According to SCAN, a neutral Ag interstitial in RuAgF6 (R-3) (32-atom cell) has a theoretical widest band gap in the vicinity of the Fermi level of 0.742 eV and a theoretical HOMO-LUMO energy gap ΔE$_{HL}$ of 0.000 eV. At the HSEsol level, S substituting for O ($\mathrm{S_{O}}$) (next to 2 Al) in Sr$_{3}$Al$_{2}$O$_{6}$ (strontium aluminum oxide) (I4/mmm) (1 in every 24 substituted) shows a theoretical widest band gap in the vicinity of the Fermi level of 2.782 eV and a theoretical HOMO-LUMO energy gap ΔE$_{HL}$ of 2.782 eV. Experimentally, undoped Sr3Al2O6 (Pa-3) has a band gap of 6.3 eV. According to r2SCAN+D3(BJ)-ATM, Ru substituting for Ge in ZnGeO3 (Pnma) (1 in 8) has a theoretical widest band gap in the vicinity of the Fermi level of 0.643 eV and a theoretical HOMO-LUMO energy gap ΔE$_{HL}$ of 0.643 eV. At the HISS level, Se substituting for Te ($\mathrm{Se_{Te}}$) (site 1 of 2) in SrCa$_{5}$Te$_{6}$ (strontium calcium telluride) (C2/m) (1 in every 18 substituted) shows a theoretical widest band gap in the vicinity of the Fermi level of 2.700 eV and a theoretical HOMO-LUMO energy gap ΔE$_{HL}$ of 2.700 eV. According to GW (G0W0@HSE06), InGa2AlAs4 (Pmm2) has a theoretical widest band gap in the vicinity of the Fermi level of 1.480 eV and a theoretical HOMO-LUMO energy gap ΔE$_{HL}$ of 1.480 eV. According to r2SCAN-L, In substituting for Y ($\mathrm{In_{Y}}$) in SrY$_{2}$O$_{4}$ (strontium yttrium oxide) (Fd$\bar{3}$m) (1 in every 8 substituted) has a theoretical widest band gap in the vicinity of the Fermi level of 3.456 eV and a theoretical HOMO-LUMO energy gap ΔE$_{HL}$ of 3.456 eV. Experimentally, undoped SrY2O4 (Pnma) has a band gap of 6.1 eV (vacuum-ultraviolet reflectance). According to DFT-PBEsol, CsSr2Nb3O10 (P4/mmm) has a theoretical widest band gap in the vicinity of the Fermi level of 1.498 eV and a theoretical HOMO-LUMO energy gap ΔE$_{HL}$ of 1.498 eV. At the PBEsol0 level, a neutral S vacancy (next to 2 Mn and 1 Pt) in Mn3PtS8 (R-3m) (24-atom cell) (remark: doubtful) shows a theoretical widest band gap in the vicinity of the Fermi level of 0.404 eV and a theoretical HOMO-LUMO energy gap ΔE$_{HL}$ of 0.404 eV. According to r2SCANh, ordered Cd$_{0.8}$Zn$_{0.2}$Se$_{0.2}$Te$_{0.8}$ (I$\bar{4}$m2) has a theoretical widest band gap in the vicinity of the Fermi level of 1.583 eV and a theoretical HOMO-LUMO energy gap ΔE$_{HL}$ of 1.583 eV. According to DFT-HSE06, Sr$_{3}$IrO$_{6}$ (strontium iridium oxide) (R$\bar{3}$) (remark: not the ground state) has a theoretical widest band gap in the vicinity of the Fermi level of 1.980 eV. According to DFT-PBEsol, Cs substituting for Na (site 2 of 2) in Na2SrSnI6 (R3) (1 in 6) has a theoretical widest band gap in the vicinity of the Fermi level of 2.845 eV and a theoretical HOMO-LUMO energy gap ΔE$_{HL}$ of 2.845 eV. At the B3PW91 level, ordered Mg$_{0.375}$Cd$_{0.25}$Zn$_{0.375}$S (Pm) shows a theoretical widest band gap in the vicinity of the Fermi level of 3.296 eV and a theoretical HOMO-LUMO energy gap ΔE$_{HL}$ of 3.296 eV. At the HISS level, Sc substituting for Mo ($\mathrm{Sc_{Mo}}$) in fergusonite-type CaMoO$_{4}$ (1 in every 4 substituted) (remark: doubtful) shows a theoretical widest band gap in the vicinity of the Fermi level of 1.677 eV. Experiment gives undoped CaMoO4 (I41/a) a band gap of 3.87 eV (powder, optical band gap). According to DFT-HSE06, a neutral F monovacancy ($\mathrm{V_{F}}$) in Cs$_{2}$KMoF$_{6}$ (cesium potassium molybdenum fluoride) (Fm$\bar{3}$m) (30-atom supercell) has a theoretical widest band gap in the vicinity of the Fermi level of 2.035 eV, a theoretical HOMO-LUMO energy gap ΔE$_{HL}$ of 2.035 eV, a total spin moment m$_{s}$ of the cell of 10 μB and a highest spin moment of any atom of 2.243 μB. At the DFT-HSE06 level, a neutral He interstitial defect ($\mathrm{He_{i}}$) in GeC (P6$_{3}$/mmc) (36-atom supercell) shows a theoretical widest band gap in the vicinity of the Fermi level of 0.999 eV and a theoretical HOMO-LUMO energy gap ΔE$_{HL}$ of 0.999 eV. According to r2SCAN+rVV10, Ge substituting for Ga ($\mathrm{Ge_{Ga}}$) (site 1 of 6) in InGa$_{6}$P$_{3}$As$_{4}$ (R3m) (1 in every 18 substituted) (remark: doubtful) has a theoretical widest band gap in the vicinity of the Fermi level of 0.328 eV.